First-principles data

Compound & Symmetry & System & experimental value & Theory & Result \\
\hline
BN & P-6m2 & sheet, 3 layers & BN (hexagonal (h-BN), P63/mmc): smallest direct gap 6.45 eV (film, doped, 300 K, photocurrent excitation spectroscopy) & GGA-PBEsol & calculated lowest direct bandgap 4.403 eV \\
GaAlO3 (11-20) & R3c & 9.9 Å film & GaAlO3 (alloy, R-3c): band gap 6.45 eV (film, XPS energy-loss onset) & HSE06@PBE & calculated VBM–CBM gap 3.79 eV \\
TaW & Cmmm & (010) surface, 9.3 Å film & - & vdW-DF-cx & electronic density of states near the Fermi level (within about 0.2 eV) 0.781 states/eV per atom \\
chalcopyrite AIS (1 1 0) & I-42d & 6.2 Å film & - & HSE06@PBE & E_vac − E_VBM 6.57 eV \\
RuTi & Pm-3m & (110) surface, 10.7 Å film & - & GGA-PBEsol & electronic density of states near the Fermi level (within about 0.2 eV) 0.661 states/eV per atom \\
HfO2 & Pca21 & (100) surface, 7.9 Å film & bulk HfO2 (monoclinic, P21/c): smallest direct gap 5.61 eV (powder, 300 K, diffuse reflectance) & HSE06@PBE & calculated lowest direct bandgap 5.873 eV \\
Sn2Si3C4Ge & Cm & - & - & AM05 & electronic density of states near the Fermi level (within about 0.4 eV) 0.103 states/eV per atom \\
Si4CGe3 & Amm2 & C-site S, 1 in 4 & - & GGA-PBEsol & substitutional energy -2.90 eV \\